Calculated properties

Cu3P [P-3m1]; DFT-PBE; average volume per atom 13 Å³ per atom; vs observed: volume = 13.03 Å³/atom (diffraction)
Fe3Li2TeO8 [P63mc, #186], at p = 1.5 GPa; SevenNet-0 (machine-learned potential); average volume per atom 11 Å³ per atom
Sn2Pb [P2, #3]; PET-MAD-S 1.6 (machine-learned potential); average volume per atom 29 Å³ per atom
NiFe2Ru [P4/mmm, #123], at p = 20 GPa; DFT-PBE; lattice constant a 2.944 Å; c-axis lattice parameter 5.143 Å; crystal density 10.11 g/cm³; average distance from each atom to its closest neighbor 2.408 Å; shortest bond length from Ni to its first coordination sphere 2.395 Å; longest Ni–neighbour distance in the first coordination sphere 2.944 Å
Zn5Mg3O8 [Pm, #6], Pm configuration, 54% heteroatomic pairs; SevenNet-l3i5 (machine-learned potential); enthalpy of formation -1.9 eV per atom
Hg5CdTe6 [P1, #1]; HSE06@PBE; calculated bandgap 1.0 eV
MoWS4, two-dimensional crystal, +1.5% in-plane uniaxial strain perpendicular to the shortest lattice vector, other dimensions fixed; revPBE+SOC; conduction band minimum below the vacuum level 4.2 eV
Cu2AgNi [R3m, #160]; DFT-PBE; average volume per atom 13 Å³ per atom
Ti2SeS [Pmm2], +3.6% biaxial strain in the (010) plane; DFT (LDA); average volume per atom 16 Å³ per atom
TaTi2W4Al [P4/mmm]; MACE-MPA-0 (machine-learned potential) (remark: without LO-TO splitting); maximum zone-center phonon frequency (no LO-TO splitting) 289 cm⁻¹
zirconium(IV) telluride, two-dimensional crystal; rSCAN; density of states N(E) averaged over approximately EF ± 0.2 eV 0.294 states/eV per atom
InAg2Mg [Fm-3m, #225], under uniaxial strain of -1.5% in the [111] direction; DFT-PBEsol; average volume per atom 18 Å³ per atom
Al3InO6 [Cm, #8]; DFT-r2SCAN; electron band mass 0.36 mₑ
BiNi2Br [P-4m2, #115]; PET-OMat-S (machine-learned potential); B0 53 GPa
CsPt2Se3 [R-3m], +1% biaxial strain in the (0001) plane; HSE06@PBE; calculated direct gap Eg,dir 1.621 eV
TiIr2Al [P4/mmm]; DFT-PBE (remark: without LO-TO splitting); maximum zone-center phonon frequency (no LO-TO splitting) 315 cm⁻¹
GaMg14Ba [Amm2, #38], +1% (010) biaxial strain, out-of-plane dimension fixed; DFT (LDA); average distance from each atom to its closest neighbor 3.039 Å; shortest bond length from Mg to its first coordination sphere 2.817 Å; longest Mg–neighbour distance in the first coordination sphere 3.473 Å
Fe2CuSr3O6 [P4/mmm, #123]; DFT-PBE (remark: doubtful: it includes the strain energy of another functional's geometry); enthalpy of formation -1.8 eV per atom
TiZrHf2O8 [P-42m, #111]; DFT-PBE (remark: doubtful: it includes the strain energy of another functional's geometry); enthalpy of formation -3.3 eV per atom
Pb2Ge2Se3Te3 [Cm]; DFT (LDA); average volume per atom 26 Å³ per atom
rutile MoO2 [P42/mnm]; DFT-r2SCAN; density of states N(E) averaged over approximately EF ± 0.2 eV 0.210 states/eV per atom; spin polarization near EF 100 %; max. atomic spin moment ms 1.861 μB
SnMo3S5Se3 [P3m1, #156], under uniaxial strain of -2% in the [11-20] direction; GFN1-xTB (tight binding) (remark: doubtful: it relaxed to a cell whose proportions differ from the given one's by over 8%); average volume per atom 18 Å³ per atom
GeSi3 [P-4m2, #115], +2% (100) biaxial strain, out-of-plane dimension fixed; DFT-PBEsol; strain energy 10.62 meV/atom; ⟨σ∥⟩ (tension positive) 3.978 GPa
DyLiPCl [R3m, #160]; MACE-MPA-0 (machine-learned potential) (remark: doubtful: it includes the strain energy of another functional's geometry); enthalpy of formation -1.5 eV per atom